RbBeF₃ (P2₁2₁2₁), neutral hydrogen interstitial (Hᵢ), 40 atoms per supercell by HSE06 (remark: doubtful: two programs disagree under PBEsol) => largest spin moment on one atom 0.834 μB
RhCo3 (P4/mmm), (110) surface, 3.6 Å film by LDA => net magnetic moment 1.49 μB per atom
thallium iodate (R3m), neutral iodine-site vacancy (V_I), 45 atoms per supercell by r2SCAN+rVV10 => theoretical widest gap near the Fermi level 1.403 eV, theoretical gap between filled and empty levels 1.143 eV
HfTi₅N₅ (C2/m), zirconium incorporated on the hafnium sublattice (Zr_Hf), substitution level 1/4 by GAM => density of states within about 0.4 eV of the Fermi level 0.487 states/eV per atom
CsK₂CdF₅ (Immm), neutral cadmium-site vacancy (V_Cd), 36 atoms per supercell by r2SCAN+D3(BJ)-ATM => net spin moment of the cell 2 μB, largest spin moment on one atom 0.228 μB
La₂ZnIrO₆(010) slab (P2₁/c), 8.6 Å thick film by HSE12s => theoretical band gap 1.94 eV
ordered Sc₃AsSe₀.₅S₀.₅ (Pm) by PET-MAD-S 1.6 (machine-learned potential) => formation energy -1.40 eV per atom
Ca₂CoCu₂O₅ (Cmmm) by PBEsol => formation energy -1.62 eV per atom
Ti₂MoCu (P4/mmm) by WC => density of states within about 0.4 eV of the Fermi level 0.977 states/eV per atom
AgSbO₂ (P2₁/m) by r2SCAN => transverse speed of sound in a polycrystal 1.764 km/s, elastic Debye temperature 225.4 K
NiAs-type titanium(II) selenide, sulfur incorporated on the selenium sublattice (S_Se), substitution level 1/18 by PBEsol => substitution energy -0.69 eV
silver aluminium diselenide (P4̄m2) by PBEsol => volume 24.1 Å³ per atom [experimental value: AgAlSe2 (I-42d): volume = 23.83 Å³/atom (diffraction)]
Pt₃In₈Ga (Pm3̄m) by LDA => density of states within about 0.4 eV of the Fermi level 0.345 states/eV per atom
BaSrSi(110) slab (F4̄3m), 5.5 Å thick film by r2SCAN => ionization potential 2.49 eV
K4CdP2 (R-3m) by r2SCAN => elastic constant C44 5.75 GPa, Poisson's ratio (Hill average) 0.288, longitudinal speed of sound in a polycrystal 3.694 km/s, transverse speed of sound in a polycrystal 2.016 km/s, elastic Debye temperature 202.6 K
B33 HfPt, neutral platinum-site vacancy (V_Pt), supercell size: 24 atoms, chemical potential limit: Hf-rich by PBEsol => formation energy 1.30 eV
SnTe₃(001) slab (P4/nmm), 12.9 Å thick film by r2SCAN (remark: doubtful) => density of states within about 0.2 eV of the Fermi level 0.466 states/eV per atom
GdCuS₂(100) slab (P2₁/c), 12.5 Å thick film by r2SCAN => net magnetic moment 1.75 μB per atom
Sr8ZnBi5 (I-4), neutral Bi interstitial, 28-atom cell, from the pure elements by HSE06 (remark: doubtful: it includes the strain energy of another functional's geometry) => formation energy -2.08 eV
BaIn₂Te₄(100) slab (I422), 12.7 Å thick film by HISS => theoretical smallest direct gap 2.259 eV
SrMg₂F₆(112̄0) slab (P3̄1m), 7.9 Å thick film by PBEsol => ionization potential 8.35 eV
germanous oxide (Pca2₁), hydrogen incorporated on the oxygen sublattice (H_O), substitution level 1/16 by r2SCAN+rVV10 => theoretical widest gap near the Fermi level 0.866 eV, theoretical gap between filled and empty levels 0.684 eV
Ru4Ni3 (C2/m) by PET-OMat-S (machine-learned potential) => formation energy 0.10 eV per atom
ordered In₀.₂Ga₀.₈P₀.₄As₀.₆ (I4̄m2), neutral lithium interstitial (Liᵢ), 50 atoms per supercell by r2SCAN => largest shift of a host atom 0.081 Å
MgYAu2 (P63/mmc) by r2SCAN => volume 21.1 Å³ per atom
RhPtPd₄(001) slab (C2/m), 4.2 Å thick film by r2SCAN => density of states within about 0.2 eV of the Fermi level 2.062 states/eV per atom
Zr₂Nb₃Fe (R3̄m), ruthenium incorporated on the iron sublattice (Ru_Fe), substitution level 1/4 by r2SCAN+rVV10 => substitution energy -1.50 eV
Ti₅CuNi₂ (I4/mmm) by r2SCAN+rVV10 (remark: doubtful: the average over energy may be far from the value at the Fermi level itself, and can even change the other way) => density of states within about 0.4 eV of the Fermi level 1.445 states/eV per atom
CsLiTlBi (R3m) by DSH => theoretical widest gap near the Fermi level 0.752 eV, theoretical gap between filled and empty levels 0.752 eV
YHfZn₆ (P6̄m2) by LDA => density of states within about 0.4 eV of the Fermi level 0.428 states/eV per atom
Zr₂HfSiO₈ (I4̄) by N12 => volume 10.4 Å³ per atom
A15 Fe (Pm-3n), (001) surface, 9.4 Å film by PBEsol+DMFT => largest lasting moment of a d shell in the paramagnet 2.849 μB, largest instantaneous moment of a d shell 2.948 μB